r²SCAN+rVV10 predicts that lead mercury selenide (PbHgSe) [Cmme, orthorhombic] has a width of the hyperbolic range of photon energy of 0.00 eV, a chroma C* of 10, a lightness L* of 75.5, a redness a* of 1, a yellowness b* of -10 and a least plasma energy over polarisations of 2.23 eV.
r2SCAN meta-GGA gives titanium zinc nitride (Ti2ZnN) [Cmcm, orthorhombic] a density of 5.78 g/cm³, an energy above competing phases of -8 meV/atom, a cohesive energy of 5.08 eV/atom and a states at Fermi level of 0.52 per eV per atom.
r2SCAN meta-GGA predicts that Y2SbSe [R-3m, rhombohedral] has a density of 5.85 g/cm³, an energy above competing phases of 7 meV/atom, a cohesive energy of 5.04 eV/atom and a states at Fermi level of 0.37 per eV per atom.
r²SCAN+rVV10 predicts that the (100) surface of SiTe [Pnma] has a surface energy of 0.24 J/m2.
r2SCAN meta-GGA gives C36 MgNi2 [P63/mmc] a formation energy of -0.17 eV/atom. Measurements on it find a formation enthalpy of -55.3 kJ/mol (by calorimetry).
r2SCAN meta-GGA gives barium calcium niobium oxide (Ba8Ca3Nb5O24) [I4/mmm, tetragonal] a redness a* less yellowness b* of 2.6.
HSE06 hybrid DFT gives La6MoO12 [R-3] (temperature: 300) a lattice thermal conductivity in its best direction at 300 K by the Boltzmann equation in HSE06 of 2.69 W/(m K), a mean lattice thermal conductivity with one isotope of each element at 300 K by the Boltzmann equation in HSE06 of 2.39 W/(m K), a share of the heat-carrying phonons' scattering that is by four-phonon collisions at 300 K by the Boltzmann equation in HSE06 of 6.0 %, a free path beyond which half of the heat is carried at 300 K by the Boltzmann equation in HSE06 of 24.3 nm, a lattice thermal conductivity along a at 300 K by the Boltzmann equation in HSE06 of 2.24 W/(m K) and a lattice thermal conductivity along b at 300 K by the Boltzmann equation in HSE06 of 2.24 W/(m K).
the Boltzmann equation for a metal (r²SCAN, scaled by Ziman's formula, with PBEsol's spin-orbit correction) predicts that TaRhGa [P63/mmc] (spin-orbit: if heavy) has a phonon-limited resistivity at 77 K by Ziman's formula in r2SCAN, with any correction for spin-orbit coupling of 4.68 μΩ cm.
AMSET (on HSE06's bands) predicts that Sc4C3 [I-43d] has a mobility of electrons in the photodiode of 244.0 cm²/(V s) and a mobility of holes in the photodiode of 736.9 cm²/(V s).
r²SCAN+rVV10 predicts that a (10-10)-oriented surface of aphthitalite (tripotassium sodium disulfate) has a surface energy of 0.54 J/m2.
r²SCAN with independent particles and G0W0's gap, at long wavelengths gives Sr2SbCl [R-3m, rhombohedral] a long-wave birefringence by independent particles of 0.009 and a long-wave refractive index by independent particles of 2.35.
r2SCAN meta-GGA gives rock-salt ScS [Fm-3m] a net magnetic moment of 0.00 μB/atom.
r2SCAN meta-GGA gives Cd2SnGeN4 [Pmn21, orthorhombic] a calculated least direct gap of 0.20 eV.
vdW-DF3-opt2 predicts that barium osmium boride (BaOsB) [P4/nmm, tetragonal] has a volume of 25.8 Å³/atom.
Boltzmann equation in r²SCAN, with Ge's mass set to 28.1 gives CaGeO3 [C2/c] (temperature: 300, mass of: Ge, mass: 28.1) a share of the lattice thermal conductivity that is tunnelling between modes at 300 K by the Boltzmann equation in r2SCAN, with one element's mass changed of 10.70 %, a share of the heat-carrying phonons' scattering that is by four-phonon collisions at 300 K by the Boltzmann equation in r2SCAN, with one element's mass changed of 9.0 %, a free path beyond which half of the heat is carried at 300 K by the Boltzmann equation in r2SCAN, with one element's mass changed of 16.1 nm, a lattice thermal conductivity along a at 300 K by the Boltzmann equation in r2SCAN, with one element's mass changed of 4.79 W/(m K), a lattice thermal conductivity along b at 300 K by the Boltzmann equation in r2SCAN, with one element's mass changed of 4.07 W/(m K) and a lattice thermal conductivity along c at 300 K by the Boltzmann equation in r2SCAN, with one element's mass changed of 6.61 W/(m K).
HSEsol gives Ag2Ga2Te3Se [C2, monoclinic] a static dielectric constant of 10.7.
r2SCAN meta-GGA gives CdI2-type rhodium ditelluride a spin polarisation of the current, negative for the minority spin of 0.00 %, a lowest plasma frequency of any direction of 4.41 eV, a highest plasma frequency of any direction of 5.82 eV, a resistivity times mean free path of 12.6 10⁻¹⁶ Ω m², a resistivity times mean free path, along the best axis of 10.9 10⁻¹⁶ Ω m² and a resistivity times mean free path, along the worst axis of 18.5 10⁻¹⁶ Ω m².
r²SCAN+U+rVV10 gives Tl2CuAsO4 [P21] a formation energy of -1.13 eV/atom.
r²SCAN+rVV10 predicts that InGeTe [R-3m, rhombohedral] has a Debye mean of the sound speeds of 1.98 km/s, a highest sound speed in any direction of 3.65 km/s, a lowest sound speed in any direction of 1.48 km/s, an acoustic impedance of a polycrystal of 17.4 MRayl and a least lattice thermal conductivity at 300 K by Cahill's model of 0.37 W/(m K).
r²SCANh, of the electrons alone, at long wavelengths gives AgCu2TaS4 [P-42m] a birefringence of 0.101 and a refractive index of 2.226.
r²SCAN+rVV10 gives Ag2HgGeTe4 [I-4, tetragonal] a bulk modulus of 46 GPa.
r²SCAN+U predicts that calcium copper oxide (CaCuO2) [P4/mmm, tetragonal] has a volume of 11.7 Å³/atom.
r²SCAN+U predicts that YAP (yttrium monoaluminate) has a volume of 10.2 Å³/atom. As measured, YAlO3 (P63/mmc) has a volume of 12.34 Å³/atom (diffraction).
G₀W₀@r²SCAN predicts that Sc5SbTe4 [I4/m, tetragonal] has a lifetime of electrons at 2 eV by G0W0 of 1.3 fs, an inelastic mean free path of electrons at 2 eV by G0W0 of 0.46 nm, an inelastic mean free path of electrons at 5 eV by G0W0 of 0.6 nm, a lifetime of holes at 2 eV by G0W0 of 9.6 fs and an inelastic mean free path of holes at 2 eV by G0W0 of 3.9 nm.
DFT (PBEsol) predicts that NbCrGe [P-62m] (wavelength: 633, thickness: 10) has a least plasma energy over polarisations of 1.57 eV, a ratio of the second-greatest to the greatest of the three principal plasma energies of 0.68, a reflectance at 633 nm of 58 %, a plasmonic quality −ε1/ε2 at 633 nm of 0.00, a lightness L* of 83 and a redness a* of -5.
AMSET without the carriers' screening of phonons (r²SCAN's bands fitted to HSE06's, with spin-orbit coupling) predicts that calcium bismuth oxide (Ca4Bi2O) [I4/mmm, tetragonal] has a mobility of holes at 600 K by AMSET of 31 cm²/(V s), a peak power factor with holes at 600 K by AMSET of 6.1 μW/(cm K²), a Seebeck coefficient with 10¹⁹ holes per cm³ at 600 K by AMSET of 281 μV/K, a peak figure of merit with holes at 600 K for an assumed lattice of 0.28, a mobility of holes at 600 K by AMSET along the second-best axis of 35 cm²/(V s) and a rate at which polar phonons scatter holes in the pure crystal at 600 K of 178.4 per ps.
r2SCAN meta-GGA predicts that Y2MnO4(AsO4) [I-4m2, tetragonal] has a bulk modulus of 138 GPa.
r2SCAN meta-GGA gives lutetium copper oxide (LuCuO2) [R-3m, rhombohedral] a formation energy of -2.57 eV/atom.
PBEsol, with HSE06's band energies gives indium(II) sulfide [P63/mmc, hexagonal] (carriers: holes) a hole mobility from full matrix elements, along the best axis of 77 cm²/(V s), a hole mobility in the basal plane, where the crystal is tetragonal, trigonal or hexagonal of 13 cm²/(V s), a hole mobility along c, where the crystal is tetragonal, trigonal or hexagonal of 77 cm²/(V s), a weighted hole mobility, the mobility times the density-of-states mass to the power 3/2 of 47 cm²/(V s), a momentum relaxation time of holes of 12 fs and a size of the Seebeck coefficient with 10¹⁸ holes per cm³, by that model of 470 μV/K.
r2SCAN meta-GGA predicts that a (01-12)-oriented surface of Li-Mg-Au compound Li3MgAu2 [P-3m1, trigonal] has a work function of 3.50 eV.
r²SCAN+rVV10 gives LaAsTe [Pnma] a density of 6.62 g/cm³, an energy above competing phases of -57 meV/atom and a cohesive energy of 4.77 eV/atom.
r²SCAN+rVV10 gives Rb2HfS3 [Pnma] a net magnetic moment of 0.00 μB/atom.